DFT results

SevenNet-0+D3(BJ) (machine-learned potential) predicts that normal spinel dizinc stannate (Fd-3m) has a volume of 11.8 Å³ per atom. optB86b-vdW gives D023 zirconium trialuminide (I4/mmm) a density of states within about 0.2 eV of the Fermi level of 0.269 states/eV per atom. Experimentally, TiN (Fm-3m) has a volume of 9.49 Å³/atom (diffraction). LAK gives titanium(III) nitride a volume of 9.8 Å³ per atom. Experimentally, unstrained LiCoO2 (rhombohedral layered, R-3m) has a highest zone-centre phonon of 595 cm⁻¹ (Raman spectroscopy). PET-OMAD-S (machine-learned potential) gives O3-lithium cobalt dioxide (+1.5% uniaxial strain along [0001], other dimensions held) (remark: without LO-TO splitting) a top optical phonon of 588 cm⁻¹. In the lab, Ru (P63/mmc) shows a volume of 13.55 Å³/atom (diffraction). DFT (r2SCAN) gives elemental ruthenium a volume of 13.5 Å³ per atom. DFT-PBEsol gives CdPbF4 (P4/mmm) (+1.5% uniaxial strain along [110]) a computed smallest direct gap of 3.372 eV. DFT (r2SCAN) gives Nb3Sr2BaO9 (P4/mmm) (+0.8% biaxial strain in the (110) plane) a volume of 13.5 Å³ per atom. MACE-MPA-0 (machine-learned potential) predicts that NiIrGeSi (Pm) (remark: without LO-TO splitting) has a top optical phonon of 387 cm⁻¹. DFT-PBE predicts that Pt2Ni4Si3 (Amm2) has a volume of 12.8 Å³ per atom. Measurements on unstrained PbBr2 (Pnma) find an optical gap of 3.93 eV (8 K, two-photon excitation spectroscopy). DFT-PBE gives plumbous bromide (P42/mnm) (+0.5% biaxial strain in the (001) plane) a computed smallest direct gap of 2.637 eV. DFT (r2SCAN) predicts that ThHf2O6 (C2/m) has a computed band gap of 5.62 eV. DFT-PBEsol gives Sn2CaPbO6 (P4/mmm) a computed smallest direct gap of 2.630 eV. DFT-PBE predicts that Ni3Co3Fe2 (Pmmm) (+2.4% uniaxial strain along [100], other dimensions held) has a mean distance to the nearest neighbour of 2.499 Å, a shortest distance from Fe to its first shell of neighbours of 2.497 Å and a longest distance from Fe to its first shell of neighbours of 2.538 Å. SevenNet-0 (machine-learned potential) gives NbHfSnPbO6 (F-43m) a volume of 14.1 Å³ per atom. HSE06@PBE gives W2S3Se (P2/m) a computed band gap of 1.40 eV. revTPSS predicts that AlIn2Sc3N6 (P3m1) has a mean electron mass of 0.39 electron masses. HSE06@PBE gives In2BiYO6 (P-3m1) (+4.5% biaxial strain in the (0001) plane, other dimensions held) a computed smallest direct gap of 3.457 eV. HSE06@PBE predicts that InAlO3 (P63/mmc) has a computed smallest direct gap of 4.067 eV. vdW-DF predicts that Ga3In2YSc3As9 (P31m) has a density of states within about 0.4 eV of the Fermi level of 0.340 states/eV per atom. r2SCAN+rVV10 gives AlB7As8 (Fmm2) (remark: doubtful: it includes the strain energy of another functional's geometry) an energy of formation of 0.39 eV per atom. In the lab, Co (Fm-3m) shows a C12 of 160 GPa (298 K), a C44 of 92 GPa (298 K) and a Poisson's ratio of 0.337 (β (fcc), 298 K). In the lab, Co (P63/mmc) shows a longitudinal speed of sound of 5.73 km/s (polycrystal). In the lab, Co (cubic close-packed (fcc), nanocrystalline, Fm-3m) shows an ordered moment of 1.8 μB (film, 21.6 nm, for Co, 300 K, SQUID magnetometry). In the lab, Co (hcp, P63/mmc) shows a transverse speed of sound of 3037 m/s (polycrystal). DFT-PBE predicts that cobalt metal (Fm-3m) has an elastic constant C12 of 174.0 GPa, an elastic constant C44 of 146.8 GPa, a largest spin moment on one atom of 1.688 μB, a Poisson's ratio (Hill average) of 0.293, a longitudinal speed of sound in a polycrystal of 6.245 km/s and a transverse speed of sound in a polycrystal of 3.377 km/s. DFT-PBEsol predicts that InSc2N3 (P-3m1) (at 4.5 GPa) has a mean electron mass of 0.51 electron masses. HSE06@PBE gives dipotassium trisulfide (Cmc21) a computed smallest direct gap of 2.373 eV. MACE-MPA-0 (machine-learned potential) predicts that Al4CuRh (P4/mmm) has a bulk modulus of 111 GPa. DFT (LDA) gives chromous bromide (C2/m) (at 3 GPa) (remark: not the ground state; doubtful: it relaxed to a cell whose proportions differ from the given one's by over 8%) a lowest optical phonon at the zone centre (negative if imaginary) of 80.90 cm⁻¹. PET-MAD-S 1.6 (machine-learned potential) gives ordered Al0.5Ga0.5N (P3m1) (-1% biaxial strain in the (11-20) plane) (remark: without LO-TO splitting) a top optical phonon of 727 cm⁻¹. DFT-PBEsol gives LaCeSb2Te2 (P4mm) (-1.5% uniaxial strain along [100]) a largest spin moment on one atom of 0.579 μB, an energy relative to the unstrained cell of 1.578 meV/atom and a uniaxial stress, positive in tension of -1.139 GPa. DFT-PBE predicts that BiCd2Cl (R3m) has a density of states within about 0.2 eV of the Fermi level of 0.216 states/eV per atom. PET-OMat-S (machine-learned potential) predicts that Al6N5Sb (P3m1) has an elastic constant C11 of 267.2 GPa, an elastic constant C12 of 109.4 GPa, an elastic constant C13 of 42.44 GPa, an elastic constant C33 of 202.1 GPa and an elastic constant C44 of -86.98 GPa. PW91 gives ordered Sn0.25Ge0.75O2 (R-3) (remark: doubtful) a hole mass (harmonic mean over directions) of 0.826 m_e. DFT-PBEsol gives a sheet of Hf3S5Se a lattice constant a of 6.250 Å, a mean distance to the nearest neighbour of 2.539 Å, a height between the outermost atoms of 3.059 Å, a shortest distance from Se to its first shell of neighbours of 2.661 Å and a longest distance from Se to its first shell of neighbours of 2.661 Å. GFN1-xTB (tight binding) gives SiGe (P3m1) a bulk modulus of 76 GPa.